{"compound": "RbTlS", "space_group": "P3m1", "method": "HSE06", "atomic volume [A^3/atom]": 35.2}
{"compound": "Ti2WZn", "space_group": "Fm-3m", "method": "vdW-DF2", "atomic volume [A^3/atom]": 16.7}
{"compound": "TaRuAs", "space_group": "F-43m", "method": "SCAN+rVV10", "atomic volume [A^3/atom]": 17.1}
{"compound": "LaLuCo2Si2", "space_group": "Imma", "system": "uniaxial strain ∥ [100]: +1.2%", "method": "PET-OMat-S (machine-learned potential)", "remark": "doubtful: it relaxed to a cell whose proportions differ from the given one's by over 8%", "atomic volume [A^3/atom]": 18.3}
{"compound": "rock-salt PbSe", "space_group": "Fm-3m", "system": "at 2 GPa", "method": "PET-MAD-S 1.6 (machine-learned potential)", "atomic volume [A^3/atom]": 28.5, "experimental value": "PbSe (Fm-3m) at ambient pressure: volume 28.67 Å³/atom (298 K, diffraction)"}
{"compound": "MgLaAgSiGe", "space_group": "C222_1", "method": "HSE06", "atomic volume [A^3/atom]": 20.9}
{"compound": "C3BrN", "space_group": "P2_1/m", "method": "r2SCAN+rVV10+SOC", "atomic volume [A^3/atom]": 18.2}
{"compound": "TaZr3C2N2", "space_group": "Cmmm", "method": "r2SCAN+SOC", "atomic volume [A^3/atom]": 12.0}
{"compound": "Lu4N2S2Se", "space_group": "C2/m", "method": "r²SCAN", "atomic volume [A^3/atom]": 20.3}
{"compound": "NbS", "space_group": "P-6m2", "system": "+1% biaxial strain in the (10-10) plane", "method": "MS-B86bl", "atomic volume [A^3/atom]": 15.7, "experimental value": "unstrained NbS (P-6m2): volume 15.55 Å³/atom (diffraction)"}
{"compound": "TaSc2Ru3", "space_group": "P4/mmm", "method": "LDA", "atomic volume [A^3/atom]": 15.4}
{"compound": "chalcopyrite MgSiAs2", "space_group": "I-42d", "system": "(100)-plane biaxial strain: +0.8%", "method": "PET-OMAD-S+D3(BJ) (machine-learned potential)", "atomic volume [A^3/atom]": 22.7}